hexagonal LuPtSn intermetallic in No. 189 by rSCAN => volume 20.8 Å3/atom
TaSiC2 in P63mc by MACE-MPA-0 (machine-learned potential) => volume 12.5 Å3/atom
Li3AlH6 in R-3, +3% uniaxial strain along [0001] by MS2 => volume 8.7 Å3/atom [measured: unstrained Li3AlH6 (R-3): volume 8.94 Å³/atom (diffraction)]
hR6-calcium disilicide by SevenNet-0 (machine-learned potential) => volume 22.1 Å3/atom [measured: CaSi2 (P-3m1): volume 22.25 Å³/atom (diffraction)]
rhombohedral GeSc₂S₂Te₂ in No. 160, under an applied pressure of 1.5 GPa by rVV10 => volume 25.8 Å3/atom
hexagonal ordered W₀.₅Mo₀.₅Se₂ in No. 187, biaxial ε∥ = +2.4%, (0001) plane by GFN1-xTB (tight binding) => volume 20.2 Å3/atom
cubic LaTiO3 in Pm-3m, at 3 GPa by MACE-MPA-0 (machine-learned potential) => volume 12.2 Å3/atom [measured: LaTiO3 (Pm-3m) at ambient pressure: volume 12.05 Å³/atom (diffraction)]
SnGeSi2O8 in Pmmm, +3% biaxial strain in the (001) plane by PBEsol => volume 9.9 Å3/atom
orthorhombic PbSnSi₄Ge₆ in No. 21 by PBE => volume 24.9 Å3/atom
rhombohedral Sb₁₀Te₃ in No. 166, biaxial ε∥ = +3%, (0001) plane by PET-OMat-S (machine-learned potential) => volume 33.7 Å3/atom [measured: unstrained Sb10Te3 (R-3m): volume 30.84 Å³/atom (293 K, diffraction)]
tetragonal ordered Hf₀.₅Zr₀.₅O₂ in No. 123 by r²SCAN => volume 10.9 Å3/atom
orthorhombic AlGaAsP in No. 25, under an applied pressure of 4.5 GPa by PET-OMat-S+D3(BJ) (machine-learned potential) => volume 20.4 Å3/atom
alpha-diplatinum silicide, under an applied pressure of 2.5 GPa by r²SCAN => volume 15.3 Å3/atom [measured: Pt2Si (I4/mmm) at ambient pressure: volume 15.49 Å³/atom (diffraction)]
trigonal Al₂In₄N₃Sb₃ in No. 156 by PBE+D3 => volume 22.9 Å3/atom
In4NP2As in R3m by PBE => volume 24.4 Å3/atom
trigonal ZnSnSeTe in No. 156 by PBE => volume 33.9 Å3/atom
monoclinic MnCoAs₄ (manganese cobalt arsenide) in No. 10, biaxial ε∥ = -2%, (001) plane by SevenNet-0 (machine-learned potential) => volume 15.5 Å3/atom
rhombohedral manganese metastannate (MnSnO₃) in No. 161, biaxial ε∥ = -1%, (0001) plane by PBEsol => volume 11.6 Å3/atom [measured: unstrained MnSnO3 (R-3): volume 12.02 Å³/atom (diffraction)]
orthorhombic NbTaCN in No. 25 by PET-OMat-S (machine-learned potential) => volume 11.3 Å3/atom
rhombohedral WVCN in No. 160, -2% uniaxial deformation along [0001] by PW91 => volume 9.8 Å3/atom
orthorhombic Nb₃C₂ (niobium carbide) in No. 62 by MACE-MPA-0 (machine-learned potential) => volume 12.5 Å3/atom
trigonal Ti₂Hf₃Se₆Te₄ in No. 156 by PBE+D3(BJ) => volume 24.6 Å3/atom
T-La2CuO4 in I4/mmm, +2% biaxial strain in the (001) plane by SevenNet-0 (machine-learned potential) => volume 14.0 Å3/atom [measured: unstrained La2CuO4 (Cmce): volume 13.58 Å³/atom (diffraction)]
monoclinic Pb₃ZrTi₂O₉ (lead zirconium titanium oxide) in No. 6 by MACE-MPA-0+D3(BJ) (machine-learned potential) => volume 13.6 Å3/atom
orthorhombic ordered Ge₀.₃₇₅Si₀.₆₂₅ in No. 25, biaxial ε∥ = +1.5%, (001) plane by PBEsol => volume 21.5 Å3/atom
rhombohedral CdHgC₂O₆ in No. 148, biaxial ε∥ = +3%, (0001) plane by PET-OMat-S+D3(BJ) (machine-learned potential) => volume 12.4 Å3/atom
tetragonal ZrBaO₂Cl₂ in No. 99, under an applied pressure of 4 GPa by PET-OMat-S (machine-learned potential) => volume 18.2 Å3/atom
orthorhombic IrPdSi₂ (iridium palladium silicide) in No. 25 by r²SCAN => volume 13.9 Å3/atom
rhombohedral CaZrPd₄Bi₂ intermetallic in No. 166, under an applied pressure of 2 GPa by SevenNet-l3i5 (machine-learned potential) => volume 20.6 Å3/atom
monoclinic ordered Ge₀.₅Si₂.₅N₄ in No. 6, biaxial ε∥ = -3.6%, (100) plane by GFN1-xTB (tight binding) => volume 11.1 Å3/atom
Cu2Se in Pn-3m by PET-OMat-S (machine-learned potential) => volume 23.5 Å3/atom [measured: Cu2Se (F-43m): volume 16.60 Å³/atom (diffraction)]
wurtzite ZnSe in P63mc by PW91 => volume 24.1 Å3/atom [measured: volume 22.39 Å³/atom (diffraction)]